First-principles data

CdSnSb2 (space group No. 160) | SevenNet-l3i5 (machine-learned potential) | GH: 5.95 GPa | Hill-averaged Young's modulus: 16.88 GPa | second-order elastic constant C11: 43.73 GPa | second-order elastic constant C12: 31.88 GPa | second-order elastic constant C13: 28.89 GPa | second-order elastic constant C33: 49.07 GPa
Ge5SSeTe3 (space group No. 8) | DFT (PBE) | V/N: 26 Å³ per atom
MgCd5S3Se3 (space group No. 156), -1.5% equibiaxial strain in (0001) | PET-OMAD-S (machine-learned potential) | V/N: 26 Å³ per atom
dolomite-type MgCdC2O6, -0.5% equibiaxial strain in (0001) | PET-MAD-S 1.6 (machine-learned potential) | energy difference ΔE with respect to the unstrained lattice: 0.367 meV atom⁻¹ | average in-plane normal stress (+ tensile, − compressive): -1.159 GPa
MnP-type CrP (space group No. 62), -0.75% equibiaxial strain in (001) | PET-OMat-S (machine-learned potential) | V/N: 12 Å³ per atom; vs measured: unstrained CrP (Pnma): volume = 12.47 Å³/atom (diffraction)
GeSi5N8 (space group Pm), -2% uniaxial strain along [100] | GFN1-xTB (tight binding) | calculated smallest direct gap: 4.208 eV
MgSnN2 (space group R3m), on the lattice of MgGeN2 | DFT (PBE) (remark: doubtful; without LO-TO splitting) | highest-frequency Γ mode without LO–TO splitting: 747 cm^-1
TaNb3As2Bi2 (space group No. 25), +3% axial strain in the [001] direction | DFT (PBEsol) | maximum first-shell bond length around niobium: 2.874 Å | average lateral strain: -0.898 %
ordered AlP0.5As0.5 (space group No. 160) | DFT (PBEsol) | CBM effective mass: 0.32 m₀
cubic K2SiF6 | DFT (PBEsol) | low-frequency dielectric constant: 6
ordered Hg0.5Zn0.5S (space group No. 156) | DFT (PBEsol) | wavenumber of the lowest-lying optical phonon at the Brillouin zone centre (negative if imaginary): 19.65 cm^-1
CoPtNi2 (space group R3m) | EAM (force field) | second-order elastic constant C44: 57.23 GPa | Poisson's ratio (Voigt–Reuss–Hill average): 0.348 | speed of sound (longitudinal, polycrystalline): 4.489 km/s | isotropic aggregate VS: 2.169 km/s | elastic Debye temperature θD: 317.8 K
W3MoSe4Te4 (space group No. 25), -1% axial strain in the [001] direction | optB88-vdW | calculated smallest direct gap: 0.869 eV
HfW2TiSi4 (space group Pm), -0.5% biaxial strain in the (001) plane | DFT (PBEsol) | calculated energy gap: 0.0 eV
half-Heusler TaFeSb | DFT (PBEsol) | mass per unit volume: 11.66 g/cm3 | average nearest-neighbour interatomic distance: 2.550 Å | a: 5.888 Å | average Ta-site bond length (4 nearest neighbors): 2.550 Å; vs measured: a = 5.938 Å (cubic half-Heusler, ceramic, powder XRD)
SbB2As3 (space group No. 187) | PBE+D3(BJ) | a: 3.442 Å | unit-cell parameter c: 24.30 Å | mass per unit volume: 4.904 g/cm3
TiMoS2Se2 (space group No. 156) | PBE+D3(BJ) | V/N: 19 Å³ per atom
GaSc5N6 (space group No. 38), -0.5% equibiaxial strain in (001) | r2SCAN meta-GGA | a: 4.474 Å | b: 3.624 Å | unit-cell parameter c: 19.28 Å | mass per unit volume: 4.021 g/cm3 | average nearest-neighbour interatomic distance: 2.094 Å | smallest first-neighbour distance of scandium: 2.066 Å
PtIr2CoSi4 (space group Pm) | DFT (PBE) | calculated energy gap: 0.0 eV
Ta2N (space group No. 141) | SevenNet-l3i5 (machine-learned potential) | E_form: -0.8 eV atom⁻¹; vs measured: Ta2N (phase not stated): formation enthalpy = -65 kcal/mol (298 K)
InGaAl2P3As (space group Amm2), Amm2 order with 100% unlike pairs | DFT (PBE) | E_form: -0.4 eV atom⁻¹
KGdCo2O6 (space group No. 123) | DFT (PBEsol) | net magnetic moment μ: 1.1 μB per atom
SnWO5 (space group No. 6) | rSCAN (remark: doubtful) | CBM effective mass: 0.52 m₀
Bi3Te2S (space group P-3m1), -1.6% biaxial strain in the (0001) plane | PBE+D3(BJ) | a: 4.251 Å | unit-cell parameter c: 23.64 Å | mass per unit volume: 8.205 g/cm3 | average nearest-neighbour interatomic distance: 2.979 Å | smallest first-neighbour distance of bismuth: 2.766 Å | maximum first-shell bond length around bismuth: 3.205 Å; vs measured: unstrained Bi3Te2S (P-3m1): a = 4.316, c = 23.43 Å (X-ray diffraction); unstrained Bi3Te2S (sulphotsumoite, P-3m1): density = 8.03 g/cm³ (from X-ray cell)